Computed values

Crystal  Space group  System  Method  Result  measured
Ba in a 10 nm thick Al9Ga12In15N36 layer  -  -  HSE06 with charge correction, with the valence edge from PBE+U shifted to HSE06  level above the valence edge 1.157 eV  -
Sc3NiGa  C2/m  -  r2SCAN  volume 19 Å³ per atom  -
tetragonal Be4LaRbN4  P4/nbm  -  r2SCAN  energy of formation -1.2 eV per atom  -
hexagonal MgCsCl3  P6_3/mmc  (10-10) face  r2SCAN+rVV10  surface energy 0.2 J/m²  -
tetragonal FeCa2O3I  P4/nmm  -  r2SCAN+U+rVV10  volume 17 Å³ per atom  -
rhombohedral VLiF6  R-3  -  HSE06  calculated band gap 5.1 eV  -
hexagonal PtNa  P-6m2  -  PBE  volume 17 Å³ per atom  -
trigonal Y2LiO2N  P-3m1  face: (0 0 1)  r2SCAN  share of the equilibrium shape on {0001} 27 %  -
orthorhombic Pt3ThCa  Cmmm  -  r2SCAN+rVV10  calculated band gap 0.0 eV  -
monoclinic Ag11As  C2/m  -  PBEsol  shear modulus 28 GPa; Young's modulus 77 GPa  -
tetragonal CuAcSi3  I4mm  -  r2SCAN  density 6.61 g/cm³; cohesive energy 4.65 eV/atom; states at Fermi level 0.372 per eV per atom  -
orthorhombic ScYO2Te  Cmcm  -  derived from a search for surface states (r2SCAN)  share of the crystal's semilocal gap that the face keeps 98 %  -
tetragonal InPd2Th2  P4/mbm  (201) face  RPBE  adsorption energy of C by RPBE 1.98 eV  -
monoclinic In2ZnS4  P2_1/m  -  r2SCAN+rVV10  density 4.39 g/cm³; energy above competing phases 12 meV/atom; cohesive energy 3.58 eV/atom  In2ZnS4 ((III)a layered polytype, R3m): density = 4.42 g/cm³
Ga impurity in strained Si(001) under Br (ε = +2%, Δμ_Br = −0.08 eV)  -  -  VASP (PBE)  surface energy 0.343 J/m²; clearing potential -0.971 eV; mean surface stress -0.116 N/m; distance to a phase boundary 0.84 eV; segregation energy -0.230 eV  -
trigonal Sn2KH  P3m1  (11-20) face  r2SCAN+rVV10  surface energy 0.6 J/m²  -
monoclinic Y2LaO3Br3  C2/m  -  DD-r2SCANH with spin-orbit coupling  excess of the least direct gap over the band gap by DD-r2SCANH 0.00 eV  -
half-Heusler CoTiSb  -  (110) face, no spin  r2SCAN+rVV10  ionization potential 4.5 eV  -
rhombohedral LaRbSe2  R-3m  -  QSGW with the vertex  band gap by QSGW with the vertex 3.76 eV; least direct gap by QSGW with the vertex 4.16 eV  -
monoclinic GaSbO4  P2_1/c  -  HSE06  calculated least direct gap 3.16 eV  -
Tl2Cu2GeS4  P2/c  (100) surface  r2SCAN+rVV10  semilocal ionisation energy 3.84 eV; semilocal electron affinity 3.07 eV  -
BaPt2As2  P4/mmm  (113) surface  r2SCAN  surface energy 0.4 J/m²  -
monoclinic AgLiO2  C2/m  -  DD-r2SCANH with spin-orbit coupling  excess of the least direct gap over the band gap by DD-r2SCANH 0.54 eV  -
orthorhombic SnCd2O4  -  -  r2SCAN  volume 13 Å³ per atom  volume = 12.51 Å³/atom (diffraction)
monoclinic Pb6I3Br11  C2/m  -  r2SCAN+rVV10  volume 34 Å³ per atom  -
tetragonal BiPd2  I4/mmm  -  r2SCAN  density 12.56 g/cm³; energy above competing phases 31 meV/atom; cohesive energy 3.73 eV/atom; states at Fermi level 0.39 per eV per atom  -
LiAl3O(BO4)(BO3)  P21/m  -  r2SCAN, under hydrostatic pressure  bulk modulus under hydrostatic pressure 159 GPa  -
CsLaTiO4  Pnma  -  DD-r2SCANH with spin-orbit coupling  calculated band gap 7.1 eV  -
H–Si–Si–OCH3 dimer with S inserted into the dimer bond  -  -  PBE  strain and crowding energy 0.17 eV per dimer  -
homoepitaxial Pd(100) film grown at 600 K and 50 ML/s  -  -  VASP (PBE)  terrace barrier 0.737 eV; log10 of the islands per cm² 12.61; seed left bare at 1 ML 23.5 %; atoms swapped into the seed 0.0 %  -
cubic InNi4Tm  F-43m  (100) face  BEEF-vdW, on RPBE's structures  adsorption energy of O by BEEF-vdW -0.86 eV  -
SnS, doped with 10^18.5 cm⁻³ Na, grown at 700 °C with anion share 1  -  -  VASP (PBEsol with hybrid band edges)  log10 of the holes per cm³ 19.88; log10 of the compensating charge per cm³ 14.66; log10 of the solubility per cm³ 20.55; supersaturation -0.599 eV  -